2H-CuScO2 (P63/mmc) by PBE0 => calculated minimum vertical band gap 4.479 eV [experiment: CuScO2 (3-layer polytype, R-3m): optical gap 3.88 eV (powder, UV-vis absorption spectra)]